Calculated properties

As measured, PtBi2 (Pa-3) has a volume of 25.08 Å³/atom (diffraction). DFT-PBE predicts that PtBi2 in I4/mmm has an atomic volume of 26.1 A^3/atom. HSE06+D3(BJ) gives K<sub>10</sub>Au<sub>2</sub>As<sub>3</sub>P in P3m1, no. 156 (remark: doubtful: it includes the strain energy of another functional's geometry) a ΔH<sub>mix</sub> relative to K<sub>5</sub>AuAs<sub>2</sub> (P63/mmc) and K<sub>5</sub>AuP<sub>2</sub> (P63/mmc) of 0.009 meV per atom. DFT-PBE gives Au in Fm-3m, no. 225 a N(E) within ~0.2 eV of E<sub>F</sub> of 0.282 states/eV per atom and a Fermi-surface average of v<sub>F</sub> of 13.47 10⁵ m/s. optB88-vdW predicts that the neutral As vacancy in CuAu-ordered Ga<sub>0.5</sub>Al<sub>0.5</sub>As in P-4m2, no. 115 (cell size N<sub>atoms</sub> = 64) has a calculated largest energy gap near the Fermi level of 0.677 eV and a calculated HOMO-LUMO gap of 0.000 eV. DFT-PBE gives the (010) surface of Sn2Si3CGe4 in Cm (3.9 Å film) an ionization potential of 4.90 eV. DFT-PBE predicts that the (100) surface of B27 TiSi (6.5 Å thick layer) has a work function φ of 2.98 eV. DFT-HSE06 gives an isolated sheet of WMoTe<sub>3</sub>S (remark: doubtful) an ionization potential of 5.01 eV. DFT-PBEsol predicts that P incorporated on the Si sublattice (site 8 of 9) in ordered Ge<sub>0.25</sub>Si<sub>0.75</sub> in P3m1, no. 156 (1 of 27 replaced) has a substitution energy E<sub>sub</sub> of 0.29 eV. DFT-r2SCAN predicts that CuGaW<sub>2</sub>O<sub>8</sub> in C2/c, no. 15 has a D<sub>calc</sub> of 8.068 g cm⁻³, an average nearest-neighbor distance of 1.884 Å, a unit cell dimension a of 9.227 Å, a b-axis lattice constant of 11.37 Å, a cell length c of 4.935 Å and a conventional-cell β of 90.66 deg. DFT (LDA) gives rock salt ScN a max. Γ phonon freq. (computed cell) of 550.6 cm-1. GFN1-xTB (tight binding) predicts that Co<sub>2</sub>NiRuSi<sub>8</sub> in I4/mmm, no. 139 has a compression modulus of 135 GPa. In the lab, NaTaO3 (Pnma) shows a volume of 11.74 Å³/atom (diffraction). DFT-PBEsol gives NaTaO<sub>3</sub> in R3c, no. 161 an atomic volume of 11.9 A^3/atom.